- Zn3LaSi2 (P6/mmm): PBE stiffness matrix element C33 151.0 GPa, stiffness matrix element C44 33.21 GPa, ν (Hill average) 0.290, longitudinal sound speed in the polycrystalline material 4.644 km/s, shear sound speed (polycrystalline) 2.525 km/s, Debye temperature derived from elastic moduli 316.4 K
- MoWC (P3m1): MS2 electronic DOS in a window of about ±0.2 eV centered on the Fermi energy 0.463 states/eV per atom, average Fermi velocity 6.606 10⁵ m/s
- CSi4 (Imma): PET-OMat-S (machine-learned potential) V/N 16 A^3/atom
- SiGe (P-3m1), +2.4% biaxial strain in the (11-20) plane: r²SCAN strain energy per atom 15.06 meV/atom, direction-averaged in-plane stress σ_ip (positive for tension) 4.515 GPa
- MnFe2 (C2/m), +1.5% biaxial strain in the (001) plane: PBEsol unit-cell edge length a 7.831 Å, b lattice parameter 3.493 Å, c-axis length 2.436 Å, ρ_calc 8.725 g/cm^3, nearest-neighbor distance averaged over all atoms 2.432 Å, smallest first-neighbour distance of iron 2.431 Å
- AgLiCl2 (R-3m), -3% uniaxial strain along [0001]: PBE+D3(BJ) V/N 19 A^3/atom
- GaAlN2 (P3m1): HSE06 computed direct band gap 3.851 eV
- GeZrO4 (R-3m): PBEsol E_form -2.3 eV/atom
- ScNbMo2Fe2 (Imm2), +1% uniaxial strain along [010], other dimensions held: PBE electronic DOS in a window of about ±0.2 eV centered on the Fermi energy 1.034 states/eV per atom, strain energy per atom 1.439 meV/atom, stress along the uniaxial loading direction (positive for tension) 3.179 GPa
- stannous oxide, 2D sheet, +1.5% uniaxial strain along a shortest lattice vector: HSE06@PBE conduction band minimum below the vacuum level 2.2 eV
- wurtzite magnesia, +1% biaxial strain in the (11-20) plane: PBEsol (remark: without LO-TO splitting) ω_max(Γ) 521 1/cm; vs experiment: unstrained MgO (rocksalt, Fm-3m): highest zone-centre phonon = 396.5 cm⁻¹ (single crystal, 295 K, infrared reflectance)
- Ni13Er4B4 (Cmmm): PBE V/N 13 A^3/atom